| Formula | Symmetry | System | Theory | Remark | Result | experimental value |
|---|---|---|---|---|---|---|
| K4ThO4 | C2/m | neutral Th-on-K antisite (4-fold site), 27-atom cell, from the pure elements | r2SCAN+rVV10 | - | E$_f$ -2.83 eV | - |
| IrNi$_5$(10-10) surface | P-62m | 11.3 Å thick film | DFT (LDA) | - | vacuum work function 4.78 eV | - |
| V9W | P21/m | (010) surface, 4.2 Å film | r2SCAN+SOC | doubtful: it includes the strain energy of another functional's geometry | surface energy per unit area 2.78 J/m² | - |
| MoP (molybdenum phosphide) | I4$_1$md | (110) facet, 7.9 Å thick film | r2SCAN+SOC | - | calculated band gap 0.00 eV | bulk MoP (P-6m2): band gap 0 eV (a metal, no gap) |
| MgZn2Te3 | Cc | (010) surface, 13.2 Å film | DFT-PBEsol | - | surface energy per unit area 0.35 J/m² | - |
| beta-LiSn(001) surface | - | 17.1 Å thick film | optB86b-vdW | doubtful: it includes the strain energy of another functional's geometry | surface energy per unit area 0.77 J/m² | - |
| Zr$_6$IrSn$_2$ | P-62m | As substitutional on Sn, 1 of 6 replaced | DFT-HSE06 | - | substitutional energy -1.31 eV | - |
| RhSn4 | Ccce | (110) surface, 8.3 Å film | PET-OMAD-S (machine-learned potential) | - | surface energy per unit area 0.78 J/m² | - |
| Zr2V3Pt | P63/mmc | neutral V vacancy, 36-atom cell, from the pure elements | DFT-HSE06 | doubtful: it includes the strain energy of another functional's geometry | E$_f$ 2.63 eV | - |
| NaZr$_2$AsTe$_2$ | R-3m | - | DFT-r2SCAN | - | average DOS within approximately ±0.4 eV of the Fermi level 0.296 states/eV per atom | - |
| PtN$_2$ (platinum pernitride) | Pa-3 | (001) facet, 12.0 Å thick film | revTPSS | doubtful: it includes the strain energy of another functional's geometry | surface energy per unit area 2.23 J/m² | - |
| CrPd$_5$P | P4/mmm | neutral vacancy on the P sublattice, 28-atom supercell, referenced to the pure elements | DFT-r2SCAN | - | E$_f$ 3.23 eV | - |
| hP12-tungsten diboride | P6$_3$/mmc | Ag substitutional on W, 1 of 16 replaced | DFT-r2SCAN | - | substitutional energy 3.75 eV | - |
| RuPdO$_4$ | - | (010) thin film, t$_{film}$ ≈ 10 Å, surface ∥ parent {110}_tet, N replacing the outermost O | DFT-PBEsol | - | average DOS within approximately ±0.2 eV of the Fermi level 0.485 states/eV per atom | - |
| Al2Te2ClBr | Cm | neutral chlorine vacancy, 36-atom cell, from the pure elements | rVV10 | - | E$_f$ 3.45 eV | - |
| ordered Cs$_{1.5}$Rb$_{0.5}$CdPb | Pm | - | DFT-PBEsol | doubtful: the gap is so narrow that the bands may be inverted | average electron effective mass 0.45 m_0 | - |
| Sr$_2$InSbO$_6$ | C2/m | N substitutional on O (3-fold site), 1 of 18 replaced | DFT-HSE06 | - | calculated maximum gap around the Fermi energy 2.384 eV; calculated energy of the lowest unoccupied state relative to the highest occupied state 2.384 eV; net spin magnetisation per cell 1 Bohr magnetons; maximum site-projected spin moment 0.723 Bohr magnetons | undoped Sr2InSbO6 (P21/c): band gap 4.2 eV (powder, diffuse reflectance) |
| ordered Mg$_{0.5}$Cd$_{0.5}$S$_{0.5}$Se$_{0.5}$(010) surface | Cm | 4.2 Å thick film | DFT-PBEsol | - | electron affinity χ 3.57 eV | - |
| ordered In$_{0.25}$Ga$_{0.75}$Se | - | Al substitutional on Ga (site 3 of 3) in a sheet, 1 of 12 replaced | vdW-DF3-opt2 | - | electron affinity χ 4.44 eV | - |
| Fe$_2$PtNi | I-4m2 | - | DFT-PBEsol | - | average DOS within approximately ±0.2 eV of the Fermi level 0.938 states/eV per atom; average v$_F$ 2.942 10⁵ m/s; spin polarisation in the vicinity of the Fermi level -58.14 %; Hill shear modulus 89.55 GPa; Hill-averaged Young's modulus 236.0 GPa; elastic stiffness coefficient c$_{11}$ 288.8 GPa | - |
| ordered Hf$_{0.25}$Zr$_{0.5}$Ti$_{0.25}$Si$_2$ | Amm2 | neutral vacancy on the Zr sublattice, supercell of 36 atoms | DFT-r2SCAN | - | average outward displacement of the defect's nearest neighbors -0.123 Å; maximum displacement of a host atom from its unrelaxed position 0.238 Å | - |
| PtPd$_3$Se$_8$ | C2/m | neutral native Pt interstitial, supercell of 36 atoms | v2-sregTM | - | average DOS within approximately ±0.4 eV of the Fermi level 0.365 states/eV per atom | - |
| BaAs$_3$(010) surface | P2$_1$/c | 11.7 Å thick film | DFT-PBEsol | - | surface energy per unit area 0.47 J/m² | - |
| Au$_4$In$_3$Sn$_3$ | P3m1 | Ag substitutional on Au (site 1 of 4), 1 of 12 replaced | DFT-PBEsol | - | average DOS within approximately ±0.4 eV of the Fermi level 0.362 states/eV per atom | - |